First-principles data

Q: What does PBEsol give for GaAlO3 in Cm (+1.5% equibiaxial strain in (001))?
A: The cell parameter a is 12.22 Å, the unit-cell parameter b is 3.028 Å, the c is 5.695 Å, the mass density is 4.703 g/cm3, the average nearest-neighbor distance is 1.835 Å and the shortest Al–neighbor distance in the first coordination shell is 1.780 Å.

Q: What does rev-vdW-DF2 give for VReS2Te2 in P-6m2 (constrained to the MoReS2Te2 lattice)?
A: The magnetic moment per atom is 0.15 μB per atom.

Task: estimate the HSE06@PBE result for InTeI in P21/c (constrained to the AuTeI lattice).
Answer: calculated lowest direct bandgap 1.751 eV

Q: What does r2SCAN give for BaPbZrSnO6 in Pmm2?
A: The electron effective mass m* is 0.46 mₑ.

Task: estimate the rVV10 result for Cu3GeO4 in Cm.
Answer: magnetic moment per atom 0.12 μB per atom

Q: What does PET-OMat-S (machine-learned potential) give for In2PSb in C222?
A: The cell volume per atom is 24.7 Å3/atom.

Task: estimate the SevenNet-l3i5 (machine-learned potential) result for FeCoNi in P3m1.
Answer: cell volume per atom 10.9 Å3/atom

Task: estimate the r2SCAN result for Ca2H3PO6 in P-62m.
Answer: electron effective mass m* 0.59 mₑ

Q: What does r2SCAN give for polar orthorhombic HfO2 in Pca21 (at a pressure of 7.5 GPa)?
A: The cell volume per atom is 10.6 Å3/atom.
When HfO2 (P21/c) at ambient pressure is measured, the volume is 11.53 Å³/atom (diffraction).

Q: What does r²SCAN+D3(BJ) give for A-La2O3 (remark: doubtful)?
A: The hole effective mass mh* harmonically averaged over directions is 1.764 mₑ.

Task: estimate the PBEsol result for ZrS2 in P-3m1 (-1.5% equibiaxial strain in (0001)).
Answer: calculated band gap 0.48 eV
Measurements on unstrained ZrS2 (C6, P-3m1) find a band gap of 1.68 eV (indirect).

Task: estimate the AM05 result for ZnCdGaIn3O8 in R3m (remark: doubtful).
Answer: hole effective mass mh* harmonically averaged over directions 1.596 mₑ